| Compound | Symmetry | System | Method | Remark | Result | measured |
|---|---|---|---|---|---|---|
| Cd2Zn4S2TeSe3 | C2 | on the lattice of Mg2Zn4S2TeSe3 | HSE06 hybrid DFT | - | calculated lowest direct bandgap 2.063 eV | - |
| Cd2Mg3ZnSe6 | P1 | - | r2SCAN0 | - | calculated lowest direct bandgap 3.582 eV | - |
| 2H-CuAlO2 | P63/mmc | -0.8% biaxial strain in the (10-10) plane | HSE06 hybrid DFT | - | calculated lowest direct bandgap 3.911 eV; energy difference ΔE with respect to the unstrained lattice 1.991 meV/atom; mean biaxial stress (tension positive) -4.067 GPa | - |
| α-AgGaO$_{2}$ | R$\bar{3}$m | -2% [0001] uniaxial strain | TASK | - | calculated lowest direct bandgap 3.177 eV | unstrained AgGaO2 (Pna21): band gap 2.19 eV (powder) |
| monoclinic AlNbO$_{4}$ | - | - | DD-PBE0 | - | calculated lowest direct bandgap 6.189 eV | - |
| YGa$_{3}$N$_{4}$ | Pmm2 | - | DD-r2SCANH | - | calculated lowest direct bandgap 3.215 eV | - |
| MgCdZn$_{2}$Se$_{2}$S$_{2}$ | C2 | (001)-plane biaxial strain: -2.25% | HSE06 hybrid DFT | - | calculated lowest direct bandgap 2.745 eV; energy difference ΔE with respect to the unstrained lattice 6.417 meV/atom; mean biaxial stress (tension positive) -1.950 GPa | - |
| CdAl$_{4}$P$_{4}$Te | R3m | same cell size and shape as CdAl$_{4}$P$_{4}$Se | HSE12 | - | calculated lowest direct bandgap 2.005 eV | - |
| B$_{2}$NP | P$\bar{4}$m2 | (110)-plane biaxial strain: -3% | GW (G0W0 from r2SCAN) | - | calculated lowest direct bandgap 2.122 eV | - |
| FrCdCl3 | Pm-3m | +2.25% shear strain between [110] and [001] | PBEsol+SOC | - | calculated lowest direct bandgap 1.814 eV | - |
| K3NaCl4 | Cmmm | - | evGW0@r2SCAN | - | calculated lowest direct bandgap 8.455 eV | - |
| ZrTeHBr | R3m | - | DFT-LDA | - | calculated lowest direct bandgap 1.700 eV | - |
| SrC$_{2}$ | P4$_{2}$/mnm | - | B1WC | - | calculated lowest direct bandgap 3.660 eV | - |
| Al2CO | R-3m | +3% biaxial strain in the (11-20) plane, other dimensions held | DFT-LDA | - | calculated lowest direct bandgap 0.340 eV | - |
| Al$_{3}$BAs$_{4}$ | R3m | - | HSE06 hybrid DFT | - | calculated lowest direct bandgap 1.097 eV | - |
| Ga6AlAsSb6 | Imm2 | +1% uniaxial strain along [100] | HSE06 hybrid DFT | - | calculated lowest direct bandgap 0.911 eV; energy difference ΔE with respect to the unstrained lattice 0.813 meV/atom; uniaxial normal stress (compression negative) 0.923 GPa | - |
| CdHgZn$_{2}$S$_{4}$ | R3m | -4.5% [11$\bar{2}$0] uniaxial strain | mTASK | - | calculated lowest direct bandgap 1.862 eV | - |
| TiRhAs | F$\bar{4}$3m | - | DFT-LDA | - | calculated lowest direct bandgap 1.584 eV | - |
| CsGaPH | P3m1 | - | r2SCAN meta-GGA | - | calculated lowest direct bandgap 1.825 eV | - |
| SnSi$_{3}$ | R$\bar{3}$m | - | r2SCANh | - | calculated lowest direct bandgap 1.045 eV | - |
| W$_{3}$MoSe$_{2}$Te$_{6}$ | P3m1 | +2.4% [1$\bar{1}$00] uniaxial strain | TASK | doubtful: the gap is so narrow that the bands may be crossed or inverted | calculated lowest direct bandgap 0.141 eV | - |
| K3NaMoWO8 | P3m1 | -0.5% uniaxial strain along [11-20] | HSE06 hybrid DFT | - | calculated lowest direct bandgap 6.350 eV; energy difference ΔE with respect to the unstrained lattice 0.050 meV/atom; uniaxial normal stress (compression negative) -0.180 GPa | - |
| SnGe4Se4Te | R3m | +0.75% biaxial strain in the (0001) plane | HSE06 hybrid DFT | - | calculated lowest direct bandgap 0.709 eV; energy difference ΔE with respect to the unstrained lattice 0.760 meV/atom; mean biaxial stress (tension positive) 0.649 GPa | - |
| Al2AsSb | Pmn21 | on the lattice of Ga2AsSb | HISS+SOC | - | calculated lowest direct bandgap 1.602 eV | - |